Calculated properties

DFT-PBEsol gives SnCuInAg (Pm) a mean density of states in a window of roughly ±0.2 eV centred on EF of 0.337 states/eV per atom. DFT-PBE predicts that PtGe (F-43m) has a V/N of 22.3 Å3/atom. Experimentally, PtGe (Pnma) has a volume of 16.08 Å³/atom (diffraction). HSE06@PBE predicts that AlSbO4 (P3121) (biaxially strained by +3% in the (0001) plane) has a calculated band gap Eg of 4.40 eV. PET-OMAD-S (machine-learned potential) predicts that InAu (R-3m) (remark: doubtful: it relaxed to a cell whose proportions differ from the given one's by over 8%) has a V/N of 20.6 Å3/atom. PET-OMat-S (machine-learned potential) gives SnNiCuAg (Pmm2) ([001] axis strained uniaxially by -3%) a V/N of 15.3 Å3/atom. r²SCAN+rVV10 gives AlScLu2O6 (I4/m) (remark: doubtful) a harmonic mean of the directional hole effective masses of 1.302 m_e. PET-MAD-S 1.6 (machine-learned potential) predicts that Sn2Pb3Si3 (R3m) (+2% biaxial strain in the (0001) plane) has an E(ε) − E(0) of 7.256 meV/atom and a mean in-plane normal stress in the tension-positive convention of 1.782 GPa. WC predicts that Bi3Sb (Cm) (+0.75% uniaxial strain along [100]) has a calculated band gap Eg of 0.00 eV.